## Ba4SbBr5 in C2/m
HSE06 results
average volume per atom: 41.1 Å^3/atom

## Hf₄Ir₄Co₂Ni₂Al₃Ga in Fmm2
MACE-MPA-0 (machine-learned potential) results
average volume per atom: 15.0 Å^3/atom

## Ca₃Zn₄ in Immm
optB88-vdW results
average volume per atom: 23.7 Å^3/atom

## ordered Cd₀.₂Hg₀.₈S in I-4
Stillinger-Weber (force field) results
average volume per atom: 25.1 Å^3/atom

## Ag₄In₄Te₃Se₅ in P1
HSE06 results
average volume per atom: 30.4 Å^3/atom

## wurtzite-derived Zn₂SbN₃
PET-OMAD-S (machine-learned potential) results
average volume per atom: 12.9 Å^3/atom

## CaAuAl in P4/nmm
PET-OMAD-S (machine-learned potential) results
average volume per atom: 21.7 Å^3/atom

## Ca4Ag4Te4ICl3 in Cm
SevenNet-l3i5+D3(BJ) (machine-learned potential) results
average volume per atom: 27.6 Å^3/atom

## CoAg2Al2 in I4mm
PBEsol results
average volume per atom: 14.4 Å^3/atom

## HfCrP in Pnma
PET-OMat-S (machine-learned potential) results
average volume per atom: 14.4 Å^3/atom

## Ca₂Ag₂Te₂ICl in C2/m
r2SCAN+D3(BJ) results
average volume per atom: 29.9 Å^3/atom

## Fe4Co in Fmmm
MEAM (force field) results
average volume per atom: 11.6 Å^3/atom

## Cu₆SeS₃Cl₄ in R3
MACE-MPA-0 (machine-learned potential) results
average volume per atom: 21.7 Å^3/atom

## LuH₂Br in R-3m
HSE06+D3 results
average volume per atom: 14.9 Å^3/atom

## Zr₂RuGe₂ in P4/mbm
PBEsol results
average volume per atom: 17.1 Å^3/atom

## CdHgZn8S2Te8 in Cm
PET-OMAD-S (machine-learned potential) results
average volume per atom: 27.4 Å^3/atom

## SrZn₂AlSi in I4mm
r²SCAN results
average volume per atom: 19.8 Å^3/atom

## ordered Cd₀.₆Hg₀.₄S in Imm2
Stillinger-Weber (force field) results
average volume per atom: 25.0 Å^3/atom

## BaFeP in P4/nmm
r²SCAN results
average volume per atom: 24.8 Å^3/atom

## ordered Si₀.₅Ge₀.₂₅Sn₀.₂₅ in Fmm2
PET-OMAD-S (machine-learned potential) results
average volume per atom: 25.3 Å^3/atom

## BaPdP in P6₃/mmc
PBEsol results
average volume per atom: 23.5 Å^3/atom

## Ti₄AuZnC₂ in P-6m2
r²SCAN results
average volume per atom: 13.8 Å^3/atom

## Hf₆AlAs₂ in P-62m
r²SCAN results
average volume per atom: 19.5 Å^3/atom

## sphalerite-type CdSe
LDA results
average volume per atom: 27.5 Å^3/atom
lab value: CdSe (P63mc): volume 28.05 Å³/atom (diffraction)

## Ca₂Sc₂AlSe₆ in C2/m
r2SCAN+D3(BJ)-ATM results
average volume per atom: 23.7 Å^3/atom

## Ba3Rh3CuIr2Sn6 in F222
PBEsol results
remark: doubtful: it relaxed to a cell whose proportions differ from the given one's by over 8%
average volume per atom: 23.5 Å^3/atom

## SrMgAu₂Zn in C2
PET-MAD-S 1.6 (machine-learned potential) results
average volume per atom: 22.1 Å^3/atom

## Nb₄Mo₃Ir in Pmmm
r²SCAN results
average volume per atom: 16.6 Å^3/atom

## Au6Sn2BiSb3 in Amm2
r²SCAN results
average volume per atom: 23.6 Å^3/atom

## Mg4N2HF in Imma
PBEsol results
average volume per atom: 11.1 Å^3/atom

## Fe₂CoNiPt₂ in Amm2
PBEsol results
average volume per atom: 12.5 Å^3/atom

## Ca₂In₂S₅ in P-3m1
r2SCAN+D3(BJ) results
average volume per atom: 24.9 Å^3/atom